Calculated properties

We ran r2SCAN on a (100) slab of Ca5Ga19Si (#79) and found that its work function is 3.72 eV.

When a (20-21) slab of NiPd2Te2 (#150) (without spin polarization) is calculated with r2SCAN, the work function is 4.77 eV.

We ran r²SCAN+U on Al7TiMo8O24 (#6) (remark: the magnetic order is undecided) and found that its largest atomic moment is 1.73 μB, its magnetisation is 0.02 T and its lead of parallel spins over the best other order is -65 meV per magnetic atom.

When Ce3CBi (#221) is calculated with r²SCAN+rVV10, the density is 8.42 g/cm³, the cohesive energy is 5.27 eV/atom and the states at Fermi level is 1.569 per eV per atom.

When 3C-silicon carbide is calculated with HSE06, the theoretical least direct gap is 5.72 eV. Experiment gives it a smallest direct gap of 6.0 eV (cubic, 300 K).

When Ac2O2S (#164) is calculated with r2SCAN, the volume is 22.1 Å³/atom.

When BaZr4Tc3Bi (#129) is calculated with PBEsol, the bulk modulus is 66 GPa.

When a (0001) slab of Ta2Sn2C (#164) is calculated with r2SCAN, the work function is 4.94 eV.

When AlVO4 (aluminium vanadate) (#12) is calculated with r2SCAN, the density is 3.70 g/cm³, the energy above competing phases is 11 meV/atom and the cohesive energy is 6.12 eV/atom.

We ran r²SCAN+rVV10 on CsRb(SH)(SeH) (#13) and found that its density is 3.69 g/cm³, its energy above competing phases is 7 meV/atom and its cohesive energy is 2.91 eV/atom.

When HfZr2TiSi6Se2 (#38) is calculated with r2SCAN, the volume is 17.0 Å³/atom.

We ran r2SCAN on BaW30Al4Ge2B32 (#65) and found that its density is 13.34 g/cm³, its energy above competing phases is 45 meV/atom, its cohesive energy is 7.02 eV/atom and its states at Fermi level is 0.29 per eV per atom.

When a (001) slab of Ni3Pd2Ag (#2) is calculated with r2SCAN, the work function is 5.05 eV.

When a (10-11) slab of Li3Hf2ZrIr3Si3 (#156) is calculated with r2SCAN (remark: may be polar), the surface energy is 1.71 J/m2.

We ran r2SCAN on LiF (Fm-3m) and found that its bulk modulus is 78 GPa. Experimentally, LiF (Fm-3m) has a bulk modulus of 67.1 GPa (rocksalt, 293 K).

We ran r2SCAN on MgNi2Ga (#225) and found that its energy of formation is -0.30 eV/atom.

We ran r2SCAN on a (111) slab of CsCl-type CaPd and found that its surface energy is 0.90 J/m2.

We ran r2SCAN on RbCr3O5 (#12) and found that its shear modulus is 74 GPa and its Young's modulus is 185 GPa.

We ran r²SCAN+U+rVV10 on Ti2Ge2F15 (P3) and found that its net moment is 0.00 μB/atom.

We ran a hybrid's calculation of manganese's light (HSE06 ΔSCF on r²SCAN+U's structure, scaled to measurement) on CsMgHfF7 (#63) and found that its energy of Mn²⁺'s emission is 2.23 eV.

We ran r²SCAN+rVV10 on a (120) slab of NiIn8Se6 (#58) (without spin polarization) and found that its surface energy is 0.47 J/m2.

We ran r²SCAN+rVV10 on a (110) slab of defect chalcopyrite cadmium indium telluride and found that its surface energy is 0.50 J/m2.

We ran r²SCAN+rVV10 on LiAl2SbTe2 (#36) and found that its bulk modulus is 38 GPa.

When Ge3N4 (germanium(IV) nitride) (#220) is calculated with HSE06, the theoretical band gap is 3.46 eV.

When Ag16Cd7SnSi8Se24S8 (Cm) is calculated with HSEsol, the volume is 24.1 Å³/atom.

When TlBiS2 (thallium bismuth sulfide) (#194) is calculated with r2SCAN, the shear modulus is 21 GPa and the Young's modulus is 55 GPa.

We ran r²SCAN+U on MoO3 (P-421c) and found that its density is 4.48 g/cm³ and its energy above competing phases is -34 meV/atom. When MoO3 (rhombic, Pnma) is measured, the density is 4.7 g/cm³.

When Li3LaN2 (#26) is calculated with r2SCAN, the shear modulus is 46 GPa and the Young's modulus is 114 GPa.

We ran r2SCAN on a (01-12) slab of La2(O2)3 (#167) and found that its surface energy is 0.85 J/m2.

When Ba3PbO (#74) is calculated with r²SCAN+rVV10, the volume is 32.4 Å³/atom. In the lab, Ba3PbO (Pm-3m) shows a volume of 32.54 Å³/atom (diffraction).

When tetragonal chromium monoboride (#141) is calculated with r2SCAN, the volume is 8.2 Å³/atom. When CrB (Cmcm) is measured, the volume is 8.50 Å³/atom (diffraction).

We ran r2SCAN on Zn8Ga3CrO8N4 (#1) and found that its largest atomic moment is 2.27 μB, its magnetisation is 0.00 T, its size of the spin polarisation at Fermi level is 0.00 % and its lead of parallel spins over the best other order is -5 meV per magnetic atom.